Calculated properties

Compound  Space group  System  Theory  Result  measured
SrCaAuSb  I-4m2  -  r²SCAN  volume 28.5 Å³ per atom  -
PbSnO3  #148  pressurized to 3 GPa  r²SCAN  static dielectric constant 11.7  PbSnO3 (phase not stated) at ambient pressure: static permittivity 12 (ceramic, 293 K, at 1 MHz)
BeCd2ZnTe4  #160  -  DFT-LDA  hole mass (harmonic mean over directions) 0.197 m_e  -
CaMgAgGa  #216  -  MS2  density of states within about 0.2 eV of the Fermi level 0.463 states/eV per atom; mean Fermi velocity 7.694 10⁵ m/s  -
Ga3Al2PAs4  #160  uniaxially strained by -2.4% along [11-20]  GFN1-xTB (tight binding)  volume 22.5 Å³ per atom  -
InS  R-3m  -3% biaxial strain in the (0001) plane, other dimensions held  B1WC  computed smallest direct gap 2.076 eV  unstrained InS (Pnnm): smallest direct gap 2.44 eV (single crystal, 300 K, optical measurements)
ZrTi2CuGa2  #139  -  r2SCAN+D3(BJ)-ATM  density of states within about 0.4 eV of the Fermi level 0.742 states/eV per atom  -
1T-TaS2  -  under biaxial strain of +2.4% in the (0001) plane, other dimensions fixed  rVV10  lowest optical phonon at the zone centre (negative if imaginary) 183.6 cm⁻¹  -
TaVN2  #31  -  r²SCAN  density of states within about 0.2 eV of the Fermi level 0.444 states/eV per atom  -
MgTaN2  #166  -  HSE  density of states within about 0.2 eV of the Fermi level 0.212 states/eV per atom; mean Fermi velocity 8.102 10⁵ m/s; shear modulus (Hill average) 167.9 GPa; Young's modulus (Hill average) 408.4 GPa; elastic constant C11 523.7 GPa; elastic constant C12 126.1 GPa  -
InGaAl2Sb4  #115  -  HSE  computed smallest direct gap 1.197 eV  -
ordered ZnSe0.75Te0.25  #160  -  PET-OMat-S (machine-learned potential)  shear modulus (Hill average) 25.45 GPa; Young's modulus (Hill average) 65.48 GPa; elastic constant C11 91.01 GPa; elastic constant C12 33.53 GPa; elastic constant C13 28.19 GPa; elastic constant C33 98.44 GPa  -
Ta  Im-3m  -1.5% biaxial strain in the (111) plane, other dimensions held  GGA-PBEsol  computed band gap 0.00 eV  unstrained Ta (Im-3m): band gap 0 eV (a metal, no gap)
CaPdCuZn  #160  -  HSE  formation energy -0.46 eV per atom  -
La2Zr2O5Te2  I4/mmm  at 6 GPa  MACE-MPA-0+D3(BJ) (machine-learned potential)  volume 19.2 Å³ per atom  -
HfTaAl  #46  -  r2SCAN+D3(BJ)-ATM+SOC  density of states within about 0.2 eV of the Fermi level 0.419 states/eV per atom  -